Simulation summary

Formula; Space group; Theory; Result; experimental value
ThCr2Si2-type TlCo₂S₂; I4/mmm; DFT-r2SCAN; maximum spin moment within an atomic sphere 2.17 Bohr magnetons; ordered moment 0.82 μB (for Co, saturated moment per Co)
double perovskite Sr₂CuIrO₆; -; r²SCAN+U; maximum spin moment within an atomic sphere 1.11 Bohr magnetons; -
MgMoF₅; C2/c; r²SCAN+U; "maximum spin moment within an atomic sphere 1.71 Bohr magnetons; avg. spin splitting (VBM − 1 eV to VBM) 0.016 eV; avg. spin splitting (CBM to CBM + 1 eV) 0.015 eV; ΔE (lowest non-altermagnetic order minus lowest altermagnetic order) -0.1 meV per magnetic atom"; -
molybdenum(IV) fluoride; P4₂/mnm; r²SCAN+U+rVV10; "maximum spin moment within an atomic sphere 0.98 Bohr magnetons; ΔE (lowest non-altermagnetic order minus lowest altermagnetic order) -30 meV per magnetic atom"; -
Ag₃Cu₄F₁₂; C2/m; r²SCAN+U; maximum spin moment within an atomic sphere 0.79 Bohr magnetons; -
CaY; P3m1; DFT-r2SCAN; maximum spin moment within an atomic sphere 0.47 Bohr magnetons; -
Ba6Mn5O15; R32; r²SCAN+U; maximum spin moment within an atomic sphere 4.19 Bohr magnetons; -
Ca₂MnNb₂O₈; C2/c; r²SCAN+U; maximum spin moment within an atomic sphere 4.22 Bohr magnetons; -
CaFeP₄O₁₂; C2/c; r²SCAN+U; "maximum spin moment within an atomic sphere 3.47 Bohr magnetons; avg. spin splitting (VBM − 1 eV to VBM) 0.002 eV; avg. spin splitting (CBM to CBM + 1 eV) 0.010 eV; ΔE (lowest non-altermagnetic order minus lowest altermagnetic order) 0.0 meV per magnetic atom"; -
MnInF₃; P1̄; r²SCAN+U+rVV10; maximum spin moment within an atomic sphere 4.22 Bohr magnetons; -
ZrVO₄; P2/c; r²SCAN+U; maximum spin moment within an atomic sphere 0.77 Bohr magnetons; -
CaCo₂Ga; R3̄m; DFT-r2SCAN; maximum spin moment within an atomic sphere 1.65 Bohr magnetons; -
NiGeF₆; P3̄1c; r²SCAN+U; maximum spin moment within an atomic sphere 1.77 Bohr magnetons; -
Na₃Ca₂RhO₆; C2/m; DFT-r2SCAN; maximum spin moment within an atomic sphere 0.97 Bohr magnetons; -
V4MnAl; C2/m; DFT-r2SCAN; maximum spin moment within an atomic sphere 2.47 Bohr magnetons; -
RhV₂Te₆; C2/m; r²SCAN+rVV10; maximum spin moment within an atomic sphere 1.56 Bohr magnetons; -